Calculations on a two-dimensional (2D) nanosheet of Sn2SSe with PBE yield a formation energy of -0.4 eV/atom. Calculations on Y3Ni2Si3 (Cmcm) with PBE yield a volume of 18 Å³/atom. Calculations on CsCl-type HfCo with r²SCAN (remark: not the ground state) yield a volume of 16 Å³/atom. Experimentally, HfCo (Pm-3m) has a volume of 15.84 Å³/atom (diffraction). With PBE+D3(BJ), we obtain for a sheet of GaTe an ionization energy of 5.3 eV. Calculations on CoTiF6 (P4/mmm) (P4/mmm order with 67% unlike pairs) with PBEsol yield a volume of 14 Å³/atom. Calculations on KScHf2O6 (Amm2) (at 10 GPa) with r²SCAN yield a lattice constant a of 8.027 Å, a lattice constant b of 5.564 Å, a lattice constant c of 5.756 Å, a density of 6.937 g/cm³ and a mean distance to the nearest neighbour of 2.063 Å. Calculations on VSnS4 (P-3m1) with optB88-vdW yield a net magnetic moment of 0.2 μB/atom. With PET-MAD-S 1.6 (machine-learned potential), we obtain for α-Ti (P63/mmc) (+0.8% biaxial strain in the (0001) plane) a volume of 18 Å³/atom. Measurements on unstrained Ti (P63/mmc) find a volume of 17.64 Å³/atom (diffraction). Calculations on V2N (P-3m1) (at the lattice parameters of Ta2N) with r²SCAN yield a lowest optical phonon at the zone centre (negative if imaginary) of 173.6 cm⁻¹. Calculations on Sr3ZrHfTiO9 (Amm2) ((100)-plane biaxial strain: -1.5%) with LDA (remark: doubtful) yield a hole mass (harmonic mean over directions) of 1.248 m_e. With PBEsol, we obtain for GeSi2N4 (Pm) (uniaxial strain ε = +1.6% along [001]) a lattice constant a of 7.744 Å, a lattice constant b of 2.961 Å, a lattice constant c of 7.890 Å, a density of 3.932 g/cm³, a mean distance to the nearest neighbour of 1.758 Å and a shortest distance from Ge to its first shell of neighbours of 1.793 Å. Calculations on CdZn3S4 (P3m1) (uniaxial strain ε = +2.4% along [0001]) with MACE-MPA-0 (machine-learned potential) yield a volume of 22 Å³/atom. Calculations on MnCoPt6 (P4/mmm) with PET-OMat-S (machine-learned potential) yield a bulk modulus of 202 GPa. With PBE, we obtain for cubic perovskite BaTiO3 (uniaxial strain ε = +4.5% along [001]) a mean electron effective mass of 0.60 m_e. In experiments on unstrained BaTiO3 (phase not stated), the electron mass is 10 m_e (smallest effective mass, slightly oxygen-deficient). With WC, we obtain for cubic perovskite GeTiO3 a lowest optical phonon at the zone centre (negative if imaginary) of -238.9 cm⁻¹. With PBEsol, we obtain for GaAl5Sb6 (Cm) a volume of 29 Å³/atom. With PBEsol, we obtain for tetragonal SnTiO3 (P4mm) a theoretical smallest direct gap of 2.116 eV. Calculations on Hf2Sn2SeS7 (P1) (+1.5% biaxial strain in the (001) plane, other dimensions held) with HSE06@PBE (remark: doubtful: the step to a band edge, which was taken from another method's bands, may not hold here) yield a theoretical smallest direct gap of 0.549 eV. Calculations on ZrVSe4 (P4/mmm) with PBE yield a net magnetic moment of 0.3 μB/atom. With PBEsol, we obtain for WMoN (R3m) (at 1.5 gigapascals) a lattice constant a of 2.871 Å, a lattice constant c of 14.89 Å, a density of 13.77 g/cm³, a mean distance to the nearest neighbour of 2.138 Å, a shortest distance from Mo to its first shell of neighbours of 2.138 Å and a longest distance from Mo to its first shell of neighbours of 2.138 Å. Calculations on Fe9Pt2Ge (Cmmm) (uniaxial strain ε = -1% along [100]) with PBE yield a lattice constant a of 5.164 Å, a lattice constant b of 15.71 Å, a lattice constant c of 3.735 Å, a density of 10.58 g/cm³, a mean distance to the nearest neighbour of 2.563 Å and a shortest distance from Pt to its first shell of neighbours of 2.582 Å. With LDA, we obtain for Sr2HfTiO6 (Amm2) a volume of 13 Å³/atom. With GW (G0W0@PBE), we obtain for NbFeSb (F-43m) a theoretical smallest direct gap of 0.800 eV. With r²SCAN, we obtain for Na4CrAuO5 (Cmcm) a largest spin moment on one atom of 2.790 μB. Calculations on ScGaN2 (R-3m) with SevenNet-0+D3(BJ) (machine-learned potential) yield a lowest optical phonon at the zone centre (negative if imaginary) of 133.8 cm⁻¹. With HSE06@PBE, we obtain for Ba2Sb2O5 (P21/c) a theoretical smallest direct gap of 2.650 eV. With r²SCAN+D3(BJ), we obtain for ZrCl4 (P2/c) a volume of 27 Å³/atom. In the lab, it shows a volume of 27.82 Å³/atom (diffraction). Calculations on AgLiNb2O6 (R3) with PBE yield a density of 5.494 g/cm³, a mean distance to the nearest neighbour of 1.964 Å, a lattice constant a of 5.425 Å, a lattice constant c of 14.11 Å and a mean distance from the Ag site to its 6 nearest neighbours of 2.537 Å. Calculations on Pd2NiSi6 (Immm) (on the lattice of Co2NiSi6) with LDA yield a mean distance to the nearest neighbour of 2.232 Å and a mean distance from the Pd site to its 8 nearest neighbours of 2.337 Å. With MACE-MPA-0 (machine-learned potential), we obtain for ZrTi2N3 (I4/mmm) (uniaxial strain ε = -3% along [100]) an energy relative to the unstrained cell of 10.21 meV/atom and a uniaxial stress, positive in tension of -10.38 GPa. With PBEsol, we obtain for Fe2CoNi (P4/mmm) (at the lattice parameters of Fe2CoPd) a net magnetic moment of 1.9 μB/atom. Calculations on Zn2SSe (P-4m2) ((001)-plane biaxial strain: -2.4%) with PBEsol (remark: without LO-TO splitting) yield a highest zone-center phonon frequency of 298 cm-1.